Computed values

Rb2KTaSe4 (space group Cmc21) | DFT (r2SCAN) | calculated density: 4.15 g/cm³ | cohesive energy Ec: 3.89 eV atom⁻¹
K₂MnO₄ (space group C2/m, #12) | r2SCAN+U (remark: the magnetic order is undecided) | largest atom-resolved magnetic moment: 0.83 μ_B | net magnetization: 0.10 T | E(lowest non-FM order) − E(FM): 0.0 meV per magnetic atom
CoNiBe2 (space group Fm-3m) | PBEsol, fully quasi-harmonic | mean linear thermal expansion coefficient at 300 K (full QHA, PBEsol): 9.7 ppm/K
Mn3Ni3As2 (space group R3m) | DFT (r2SCAN) | enthalpy of formation: -0.30 eV atom⁻¹
BiHgO₃ (space group R3, #146) | r2SCAN+D4 | magnetic moment: 0.00 μB per atom
Lu₃Ir₇B₂ (space group R-3m, #166), spin-paired calculation | DFT (PBE) | calculated density: 16.79 g/cm³ | cohesive energy Ec: 7.07 eV atom⁻¹ | D(EF): 0.89 per eV per atom
YAlTe3 (space group I-4m2) | rev-vdW-DF2 | magnetic moment: 0.00 μB per atom
SrNdFeO₄ (space group I4mm, #107) | r2SCAN+U | calculated density: 6.28 g/cm³ | E_compound − E_competing phases: 4 meV atom⁻¹
RbNaPtAs₂ (space group Cmme, #67) | hybrid DFT (HSE06) | calculated direct band gap: 1.74 eV
Cs3ZnCl5 (space group I4/mcm) | r2SCAN+rVV10 | calculated density: 3.58 g/cm³ | E_compound − E_competing phases: -2 meV atom⁻¹ | cohesive energy Ec: 3.29 eV atom⁻¹
Li₅Cu₉Al₂Si₄ (space group Pmm2, #25) | DFT (r2SCAN) | calculated density: 5.36 g/cm³ | E_compound − E_competing phases: 17 meV atom⁻¹ | cohesive energy Ec: 3.66 eV atom⁻¹ | D(EF): 0.19 per eV per atom
Na₃VNF₅ (space group P-1, #2) | r2SCAN+U | largest atom-resolved magnetic moment: 1.61 μ_B | net magnetization: 0.00 T | E(lowest non-FM order) − E(FM): -317 meV per magnetic atom
NaHS (space group Imm2) | DFT (r2SCAN) | enthalpy of formation: -0.79 eV atom⁻¹; vs observed: NaHS (R-3m): formation enthalpy = -237.23 kJ/mol (298 K)
K₂PdP₂ (space group Immm, #71) | DFT (PBE) | volume: 22.8 Å³ per atom; vs observed: K2PdP2 (Cmcm): volume = 26.05 Å³/atom (diffraction)
Na₂Ba₂Pt₁₂Ga₃ (space group C2/m, #12) | DFT (r2SCAN) | calculated density: 13.97 g/cm³ | E_compound − E_competing phases: 52 meV atom⁻¹ | cohesive energy Ec: 4.96 eV atom⁻¹ | D(EF): 0.41 per eV per atom
TbCoGa (space group Pnma, #62) | DFT (PBE) | volume: 17.8 Å³ per atom
Tm₂CO (space group I4₁/amd, #141) | DFT (r2SCAN) (remark: 4f moments left out) | magnetic moment: 0.00 μB per atom
V2BS (space group P63/mmc) | DFT (r2SCAN) | volume: 11.5 Å³ per atom
RbCuCrF₆ (space group C2, #5) | r2SCAN+rVV10 | enthalpy of formation: -2.74 eV atom⁻¹
Cr₃VO₇(OH) (space group Pm, #6) | hybrid DFT (HSE06) | calculated energy band gap: 0.00 eV
beta-Cu₂HgI₄ (space group I-42m, #121) | DFT (r2SCAN) | volume: 33.4 Å³ per atom; vs observed: volume = 32.45 Å³/atom (diffraction)
Mg₂VWO₆ (space group P1, #1) | r2SCAN+U fit to orders, mean field | mean-field TC from exchange constants fitted to the energies of magnetic configurations: 101 K
Ra₂BiCuSe₄ (space group Cmc2₁, #36) | r2SCAN+rVV10 | enthalpy of formation: -1.28 eV atom⁻¹
Nb₃B₂H₃ (space group Pmmn, #59) | DFT (r2SCAN) | bulk modulus: 225 GPa
PtIn₆Ga₂O₈ (space group Fm-3m, #225) | DFT (PBE) | calculated direct band gap: 0.61 eV
1T-HfTe₂ (space group P-3m1, #164) | r2SCAN+rVV10 | enthalpy of formation: -0.98 eV atom⁻¹
Fe₂O₃ (space group P1, #1) | r2SCAN+U | enthalpy of formation: -1.62 eV atom⁻¹; vs observed: Fe2O3 (R-3c): formation enthalpy = -824.2 kJ/mol
ordered NaHg₀.₅Cd₀.₅ (space group F-43m, #216) | DFT (r2SCAN) | calculated density: 6.35 g/cm³ | cohesive energy Ec: 1.10 eV atom⁻¹ | D(EF): 0.39 per eV per atom
ZnInGaO₄ (space group R3m, #160) | hybrid DFT (HSE06) | calculated direct band gap: 3.05 eV; vs observed: ZnInGaO4 (R-3m): band gap = 3.5 eV (single crystal)
TmMn₂Ge (space group Cmcm, #63) | DFT (r2SCAN) (remark: 4f moments left out) | magnetic moment: 0.00 μB per atom
MnI₂·2H₂O (space group I-4m2, #119) | r2SCAN+rVV10 | enthalpy of formation: -0.97 eV atom⁻¹; vs observed: MnI2(H2O)2 (phase not stated): formation enthalpy = -201.4 kcal/mol (298 K)
Ba₃MgTa₂O₉ (space group P-3m1, #164) | DFT (r2SCAN) | magnetic moment: 0.00 μB per atom